Calculated properties

At the GAM level, CaMnAgGe2 in F222 shows a magnetization M of 0.83 μ_B/atom.
At the r²SCAN+D3(BJ) level, Fe2Ta2Te5Se in Pm shows a mean atomic volume of 25.3 Å³ per atom.
According to HSE06 hybrid DFT, Mn2AlPb in I4mm (remark: doubtful: differences from other cells or methods may come from unequal k-meshes, smearings or other settings; without LO-TO splitting) has a highest Γ-point phonon frequency of 393 1/cm.
At the DFT (PBEsol) level, MgGa2SiN4 in I-42m (remark: doubtful: two programs disagree under PBEsol) shows a phonon thermal conductivity along the c-axis at 300 K of 70.82 W/m·K.
According to HSE06 hybrid DFT, Na4ZnAsP in R3m has a maximum phonon frequency at Γ (simulation cell) of 397.5 1/cm and a mixing energy relative to Na4ZnAs2 and Na4ZnP2 in the R-3m structure of 1.534 meV per atom.
At the rVV10 level, SnPbSe2 in P6_3mc (remark: doubtful: it relaxed to a cell whose proportions differ from the given one's by over 8%) shows a theoretical energy band gap of 0.39 eV.
At the r2SCAN meta-GGA level, PbHgS2 in P-3m1 shows a mean atomic volume of 24.1 Å³ per atom.
According to r2SCAN meta-GGA, TiNiCuIn in F-43m has a frequency of the lowest Γ-point optical mode (negative values denote imaginary frequencies) of 132.1 1/cm.
According to HSE06 hybrid DFT, ordered BeS0.5Se0.5 in P-4m2 (at 3 GPa) has a frequency of the lowest Γ-point optical mode (negative values denote imaginary frequencies) of 192.5 1/cm.
According to HSE06 hybrid DFT, ZnCrF6 in R-3 (uniaxial strain ε = -1.2% along [0001]) has an average transverse strain of 0.592 %.
In experiments on BaZrN2 (P4/nmm), the band gap is 1.97 eV (polycrystal, optical absorption edge). According to DFT (PBEsol), BaZrN2 in I-42d has a theoretical energy band gap of 2.19 eV.
According to HSE06 hybrid DFT, ScHf2Ir3 in P4/mmm has an electronic DOS in a window of about ±0.2 eV centered on the Fermi energy of 0.393 states/eV per atom, a polycrystalline shear modulus in the Voigt-Reuss-Hill approximation of 93.33 GPa, a Young's modulus (Voigt–Reuss–Hill average) of 241.7 GPa, an elastic stiffness constant C11 of 349.2 GPa, an elastic stiffness constant C12 of 96.20 GPa and an elastic stiffness constant C13 of 140.0 GPa.
According to DFT (PBEsol), Sr2MnO2F2 in I4/mmm (remark: not the ground state; doubtful: the run may have ended in a false, metastable or unconverged electronic or spin state) has a largest on-site spin moment of 2.829 μB.
At the DFT (PBEsol) level, SrSc2S2Se2 in Cccm shows a mean atomic volume of 26.5 Å³ per atom.
At the HSE06 hybrid DFT level, RbIn4I5 in I4/m (ε_biax = +1.5% in the (001) plane) shows a theoretical direct band gap of 2.498 eV, a strain energy of 1.927 meV per atom and an avg. in-plane stress (+ = tension) of 0.433 GPa.
In the lab, unstrained AlN (P63mc) shows a volume of 10.43 Å³/atom (diffraction). At the PET-OMat-S (machine-learned potential) level, AlN in Fm-3m (+1.2% biaxial strain in the (001) plane) shows a mean atomic volume of 8.5 Å³ per atom.
According to r2SCAN meta-GGA, ordered Hf0.5Zr0.5O2 in Pmn2_1 has a calculated density of 9.226 g cm⁻³, an average nearest-neighbor distance of 2.142 Å, a unit-cell edge length a of 3.333 Å, a unit-cell edge length b of 5.558 Å, a length of lattice vector c of 6.484 Å and a mean nearest-neighbour (NN) distance of hafnium for a coordination number of 9 of 2.269 Å.
According to DFT (PBEsol), Ca3Se2Te in P-3m1 has a frequency of the lowest Γ-point optical mode (negative values denote imaginary frequencies) of 82.75 1/cm, a mean clamped-ion dielectric constant of 6.284, a directionally averaged lattice thermal conductivity κL at 300 K of 6.268 W/m·K, an in-plane (⊥ c) lattice thermal conductivity at 300 K of 6.198 W/m·K, a phonon thermal conductivity along the c-axis at 300 K of 6.407 W/m·K and a Tr(κL)/3 at 300 K with zero isotopic mass variance of 6.532 W/m·K.
At the optB88-vdW level, HfZrSe2Te2 in P-3m1 (ε_biax = +0.5% in the (0001) plane) shows a theoretical energy band gap of 0.00 eV.
At the r²SCAN+rVV10 level, ZrRuRhZn in Pmmm shows an electronic DOS in a window of about ±0.2 eV centered on the Fermi energy of 0.505 states/eV per atom and a Fermi velocity averaged over the Fermi surface of 4.307 10⁵ m/s.
At the r2SCAN meta-GGA level, Al2CS in P-4m2 (at 4.5 GPa) shows a theoretical energy band gap of 0.78 eV.
At the HSE06 hybrid DFT level, NbRuAs in F-43m shows an elastic stiffness constant C44 of 93.63 GPa, a νH of 0.329, a longitudinal wave velocity of the polycrystalline aggregate of 6.069 km/s, a polycrystalline shear wave velocity of 3.066 km/s and a ΘD (elastic) of 397.3 K.
At the r2SCAN meta-GGA level, CsF2 in I4/mmm shows a frequency of the lowest Γ-point optical mode (negative values denote imaginary frequencies) of 118.5 1/cm.
According to PBEsol+SOC, Sc3SnC in Pm-3m has an electronic DOS in a window of about ±0.2 eV centered on the Fermi energy of 0.504 states/eV per atom.
According to GAM, Pt5Al in Cmmm has a mean atomic volume of 15.4 Å³ per atom.
According to DFT (PBEsol), SrGa2O4 in P2_1 (remark: without LO-TO splitting) has a highest Γ-point phonon frequency of 763 1/cm.
At the HSE06 hybrid DFT level, KHBr2 in R-3m (lattice fixed to that of KHCl2) shows a theoretical direct band gap of 5.883 eV.
At the PET-OMat-S (machine-learned potential) level, HfSiC2 in P6_3mc shows a bulk modulus of 157 GPa.
At the DFT (PBEsol) level, Cd2HgZnSe3S in Pmm2 shows a frequency of the lowest Γ-point optical mode (negative values denote imaginary frequencies) of 23.75 1/cm.
At the r2SCAN meta-GGA level, CaTl2Cl4 in C2/m shows a polycrystalline shear wave velocity of 1.395 km/s and a ΘD (elastic) of 147.9 K.
According to r2SCAN meta-GGA, stannite Cu2CoSiS4 (remark: not the ground state) has a frequency of the lowest Γ-point optical mode (negative values denote imaginary frequencies) of 92.48 1/cm.
At the DFT (PBEsol) level, LaPdAl in P-6m2 shows a bulk resistivity × MFP, directional mean of 11.53 10⁻¹⁶ Ω m², a resistivity–mean free path product in the basal plane of 11.67 10⁻¹⁶ Ω m², a ρ0λ along c of 11.25 10⁻¹⁶ Ω m² and a νH of 0.435.